Calculated properties

HSE predicts that the (010) surface of MgIn2 in Cm (10.0 Å film) has a theoretical energy band gap of 0.0 eV.
r2SCAN+rVV10 gives the monoclinic FeBi2F8(010) surface in C2/m (11.0 Å slab) a theoretical energy band gap of 0.9 eV.
HSE predicts that Ti5S4 in I4/m has a theoretical energy band gap of 0.0 eV.
GW (G0W0@HSE06) gives monoclinic BaAuNiF6 in C2 a theoretical energy band gap of 5.5 eV.
HSE gives the rhombohedral Mg4Au2Sn(0001) surface in R-3m (7.7 Å slab) a theoretical energy band gap of 0.0 eV.
r2SCAN+D3(BJ)-ATM gives the monoclinic K2SrCd2O4(010) surface in C2/m (3.7 Å slab) a theoretical energy band gap of 1.9 eV.
GGA-PBEsol predicts that the (100) surface of BaCoRhGe2 in I-4m2 (8.1 Å film) has a theoretical energy band gap of 0.0 eV.
HSE12s gives the face-centered cubic Pt(311) surface (4.7 Å slab) a theoretical energy band gap of 0.0 eV. Experimentally, bulk Pt (Fm-3m) has a band gap of 0 eV (a metal, no gap).
HSE gives tetragonal CaMgLaAg in P4mm a theoretical energy band gap of 0.0 eV.
vdW-DF2 predicts that the monoclinic NiAu2Zn2(001) surface in C2/m (15.9 Å slab) has a theoretical energy band gap of 0.0 eV.
r2SCAN+SOC predicts that the monoclinic Pd2Au8Ag(110) surface in C2/m (7.8 Å slab) has a theoretical energy band gap of 0.0 eV.
PBEsol+DMFT predicts that the tetragonal Y5NiSe4(001) surface in I4/m (11.4 Å slab) has a theoretical energy band gap of 0.0 eV.
HSE12s predicts that Nb5Cr in Cmmm has a theoretical energy band gap of 0.0 eV.
GGA-PBEsol gives orthorhombic Sc5PS4 in Immm a theoretical energy band gap of 0.0 eV.
r²SCAN predicts that the orthorhombic Nb3As2P(010) surface in Imm2 (10.2 Å slab) has a theoretical energy band gap of 0.0 eV.
HISS gives an atomically thin sheet of orthorhombic Ga2Te5 in Cmc21 (1 ML) a theoretical energy band gap of 1.7 eV. In the lab, Ga2Te5 (I4/m) shows a smallest direct gap of 1.36 eV (film, optical absorption corrected for scattering).
HSE predicts that the (10-10) surface of ScHf2N3 in P-3m1 (5.5 Å film) has a theoretical energy band gap of 0.0 eV.
HSE predicts that the tetragonal HfZr3CN3(110) surface in P4mm (9.1 Å slab) has a theoretical energy band gap of 0.0 eV.
optB86b-vdW predicts that orthorhombic CaZn2GaAl in Imm2 has a theoretical energy band gap of 0.0 eV.
HSE gives the (001) surface of Au5In2 in C2/c (3.8 Å film) a theoretical energy band gap of 0.0 eV.
SOGGA predicts that a (100)-cut slab of SnTe5 (film thickness ~11 Å) has a theoretical energy band gap of 0.0 eV.
HSE predicts that the tetragonal Sr2Ag(101) surface in I4/mcm (7.9 Å slab) has a theoretical energy band gap of 0.0 eV.
HSE03 predicts that triclinic HfZrI3BrCl2 in P1 (remark: doubtful: the cells may differ in a second way, such as a distortion that only some of them made, so their differences needn't come from the stated change) has a theoretical energy band gap of 0.5 eV.
GGA-PBEsol predicts that orthorhombic AgCu2Al in Pmmn has a theoretical energy band gap of 0.0 eV.